Simulation summary

| Crystal | Symmetry | System | Theory | Remark | Result | expt. |
|---|---|---|---|---|---|---|
| tetradymite-type Bi$_{2}$Se$_{2}$Te | - | [0001] axis strained uniaxially by +1.2% | rev-vdW-DF2 | - | onset of strong absorption (10 per μm) 1.144 eV; reflectance at 589 nm 66.82 %; refractive index at 589 nm 5.301; extinction coefficient at 589 nm 4.919; refractive index at 193 nm 1.111; extinction coefficient at 193 nm 1.108 | - |
| Sn$_{4}$S$_{6}$SeTe | #160 | strained +5.4% in shear between [11$\bar{2}$0] and [0001] | PBE0 | - | calculated band gap 1.56 eV | - |
| Fe$_{2}$InSi | #123 | - | WC | doubtful: it includes the strain energy of another functional's geometry | formation energy -0.12 eV per atom | - |
| LuOH | #216 | - | DFT-r2SCAN | - | lowest optical phonon at the zone centre (negative if imaginary) 350.9 cm⁻¹ | - |
| Fe$_{5}$RhPd$_{2}$ | #139 | - | MACE-MPA-0 (machine-learned potential) | - | lowest optical phonon at the zone centre (negative if imaginary) 50.83 cm⁻¹ | - |
| RuCo$_{2}$Ni$_{2}$Si$_{10}$ | #160 | [0001] axis strained uniaxially by +1.2% | DFT-r2SCAN | - | lattice constant a 3.765 Å; lattice constant c 48.23 Å; density 5.194 g/cm³; mean distance to the nearest neighbour 2.307 Å; shortest distance from Ru to its first shell of neighbours 2.399 Å; longest distance from Ru to its first shell of neighbours 2.559 Å | - |
| KInAs | C2/m | - | r2SCANh | - | calculated smallest direct gap 1.339 eV | - |
| Ag$_{2}$SiTe$_{3}$ | #44 | uniaxially strained by +1.5% along [100], zero transverse strain | DFT-PBEsol | - | energy relative to the unstrained cell 1.425 meV/atom; uniaxial stress, positive in tension 1.051 GPa | - |
| BaRhO$_{6}$I | #149 | - | PBEsol+DMFT | - | largest lasting moment of a d shell in the paramagnet 0.000 μB; largest instantaneous moment of a d shell 1.044 μB | - |
| TiO$_{2}$ | #227 | - | MACE-MPA-0 (machine-learned potential) | - | volume 24.9 Å³ per atom | TiO2 (P42/mnm): volume 10.40 Å³/atom (diffraction) |
| HfV$_{3}$Al$_{2}$C$_{2}$ | #156 | at the lattice parameters of HfV$_{3}$In$_{2}$C$_{2}$ | GAM | - | density of states within about 0.2 eV of the Fermi level 0.642 states/eV per atom | - |
| Hg6TeS5 | P31m | - | DFT-PBEsol | - | lowest optical phonon at the zone centre (negative if imaginary) 22.22 cm⁻¹ | - |
| Ni4AgPdSn8 | C2/m | -1% biaxial strain in the (001) plane | DFT-HSE06 | - | volume 19.1 Å³ per atom | - |
| Cd$_{3}$SnS$_{2}$Se$_{2}$ | #25 | - | MACE-MPA-0 (machine-learned potential) | - | formation energy -0.47 eV per atom | - |
| CSe2 | P42/mnm | - | HSEsol | - | calculated smallest direct gap 3.140 eV | - |
| TaW$_{2}$S$_{4}$Se$_{2}$ | #156 | (0001) in-plane biaxial strain of +2.25%, no out-of-plane cell relaxation | r2SCAN+D3(BJ) | - | density of states within about 0.2 eV of the Fermi level 0.269 states/eV per atom; energy relative to the unstrained cell 16.04 meV/atom; mean in-plane stress, positive in tension 5.635 GPa | - |